Sr2CrTaO6 (I4/m) was studied in SevenNet-l3i5 (machine-learned potential) (remark: not the ground state), where its V/N equals 12.7 Å^3/atom.

Within PBEsol, Sc2ZrIn (P4/mmm) is found to have a V/N of 22.3 Å^3/atom.

V2ZnN (R-3m) was studied in PET-OMat-S (machine-learned potential), where its V/N equals 11.9 Å^3/atom.

Sc3CoAl3Ge2 (P-62m) was studied in HSE06, where its V/N equals 16.7 Å^3/atom.

ZrSc7Sb4 (I-42m) was studied in PBEsol, where its V/N equals 22.4 Å^3/atom.

Sr2NiP (Amm2) was studied in r²SCAN, where its V/N equals 25.4 Å^3/atom.

Within PBEsol, CaMgAu2 (P4/mmm) is found to have a V/N of 20.1 Å^3/atom.

Within r²SCAN, CsCl-type ScPt is found to have a V/N of 17.8 Å^3/atom. In experiments on it, the volume is 17.45 Å³/atom (diffraction).